With DFT (r2SCAN), we obtain for BaSi2As2 (space group P42mc) a ΔH_f of -0.65 eV/atom.
Calculations on AgCuS2Sb2Te2 (space group Pmn21, No. 31) with hybrid DFT (HSE06) yield a calculated minimum direct energy gap of 1.69 eV and a bandgap calculated with spin–orbit coupling (SOC) of 1.39 eV.
With DFT (r2SCAN), we obtain for Co2NiYZn2 (space group Cmmm, No. 65) a largest atomic magnetic moment of 1.65 μB, a μ_0M_s of 0.00 T, an absolute spin polarisation at the Fermi level of 0.00 % and a magnetic energy difference ΔE = E_other − E_FM (lowest-energy other order) of -13 meV per magnetic atom.
Calculations on VZn3 (space group P4/mmm, No. 123) with DFT (r2SCAN) yield a rigidity modulus of 70 GPa and an E of 172 GPa.
Calculations on GaN5NaScZr2 (space group P3m1, No. 156) with DFT (r2SCAN) yield a rigidity modulus of 96 GPa and an E of 238 GPa.
With DFT (r2SCAN), we obtain for TiNbNi2 (space group P-3m1) a ΔH_f of -0.29 eV/atom.
With DFT (r2SCAN), we obtain for Bi2F10K2Tl (space group P4/m, No. 83) a ΔH_f of -2.61 eV/atom.
With r2SCAN+rVV10, we obtain for As5NbTi3 (space group Cc, No. 9) a ΔH_f of -0.81 eV/atom.
Calculations on Hf2N4Ti (space group Pnma, No. 62) with r2SCAN+rVV10 yield a ΔH_f of -1.85 eV/atom.
Calculations on CaNiO4Sc (space group P212121, No. 19) with r2SCAN+U (remark: the magnetic order is undecided) yield a largest atomic magnetic moment of 1.11 μB, a μ_0M_s of 0.00 T and a magnetic energy difference ΔE = E_other − E_FM (lowest-energy other order) of 0.0 meV per magnetic atom.
Calculations on monoclinic C5Nb6 (space group C2/m, No. 12) (no spin) with DFT (r2SCAN) yield a volume per atom of 12.2 Å³ per atom. Measurements on C5Nb6 (C2/m) find a volume of 12.00 Å³/atom (diffraction).
Calculations on Ni7Sn7Ta6 (space group R3, No. 146) with DFT (r2SCAN) yield a volume per atom of 18.2 Å³ per atom.
Calculations on CaO6Pd2Se (space group P-1, No. 2) with DFT (r2SCAN) yield a calculated density of 5.20 g/cm3, a formation energy ΔE_cp relative to the most competing phases of 84 meV per atom, an E_coh of 4.23 eV/atom and a N(E_F) of 0.06 per eV per atom.
Calculations on FeO6Si2Sr (space group P-1, No. 2) with r2SCAN+U yield a largest atomic magnetic moment of 3.42 μB, a μ_0M_s of 0.00 T and a magnetic energy difference ΔE = E_other − E_FM (lowest-energy other order) of -9 meV per magnetic atom.
With r2SCAN+rVV10, we obtain for WSbO5 (space group Cc) a ΔH_f of -1.98 eV/atom.
Calculations on CuBeAlWN4 (space group I-4) with DFT (r2SCAN) yield a ΔH_f of -0.77 eV/atom.
With hybrid DFT (HSE06), we obtain for 8H-CSi a ΔH_f of -0.28 eV/atom. When CSi (β, cubic, F-43m) is measured, the formation enthalpy is -65.3 kJ/mol (298 K).
Calculations on As3Au5CaNi (space group Pm, No. 6) with DFT (r2SCAN) yield a ΔH_f of -0.26 eV/atom.
Calculations on Ni2O(SO4)2·9H2O (space group P1, No. 1) with r2SCAN+rVV10 (remark: the magnetic order is undecided) yield a largest atomic magnetic moment of 1.94 μB and a magnetic energy difference ΔE = E_other − E_FM (lowest-energy other order) of -4 meV per magnetic atom.
With DFT (r2SCAN), we obtain for a (21-31) slab of Bi3Ir4O14Zr (space group R-3m, No. 166) a γ_surf of 1.27 J/m^2.
Calculations on YNi2 (space group Fd-3m) with r2SCAN, harmonic yield a frequency of the lowest-lying optic mode at the Brillouin-zone centre (r²SCAN, imaginary taken as negative) of 129 cm^-1, a highest optical phonon frequency at the Gamma point calculated with r2SCAN without LO/TO splitting of 251 cm^-1, a lowest phonon frequency at cell-doubling wave vectors from r2SCAN (negative values denote imaginary modes) of 76 cm^-1, a wavenumber of the largest imaginary mode at the r²SCAN level (written as negative, 0 if absent) of 0 cm^-1, a phonon cutoff frequency from r2SCAN of 251 cm^-1 and a first moment of the normalized r2SCAN phonon density of states of 160 cm^-1.
Calculations on AgFe2Pd (space group Pmma, No. 51) with DFT (r2SCAN) yield a volume per atom of 14.0 Å³ per atom.
With r2SCAN+rVV10, we obtain for Ga9H4MnO24Rb10 (space group P1, No. 1) a rigidity modulus of 19 GPa and an E of 49 GPa.
Calculations on Fe8O18Ti3 (space group C2/m, No. 12) with r2SCAN+U yield a calculated density of 4.13 g/cm3 and a formation energy ΔE_cp relative to the most competing phases of 59 meV per atom.
With DFT (r2SCAN), we obtain for Cu2NbO3 (space group P-1, No. 2) a ΔH_f of -1.70 eV/atom.
With DFT (r2SCAN), we obtain for Ge3Si (space group R-3m) a calculated minimum direct energy gap of 0.77 eV.
Calculations on C3NbTi2 (space group Pnma, No. 62) with DFT (r2SCAN) yield a magnetization M of 0.00 μB/atom.
Calculations on the (102) surface of Na4CdO3 (space group I-4m2) with r2SCAN+rVV10 (remark: may be polar) yield a γ_surf of 0.58 J/m^2.
With r2SCAN+rVV10, we obtain for GeSe4Si (space group P2221, No. 17) a calculated density of 4.39 g/cm3, a formation energy ΔE_cp relative to the most competing phases of 1 meV per atom and an E_coh of 3.68 eV/atom.
Calculations on a (023) slab of BMnTc2 (space group Cmcm, No. 63) with DFT (r2SCAN) yield a γ_surf of 2.87 J/m^2.
With r2SCAN+U+rVV10, we obtain for FeIn2MnO6 (space group Pnma, No. 62) a volume per atom of 11.6 Å³ per atom.
Calculations on MoN4W (space group P21, No. 4) with DFT (r2SCAN) yield a calculated bandgap of 0.00 eV.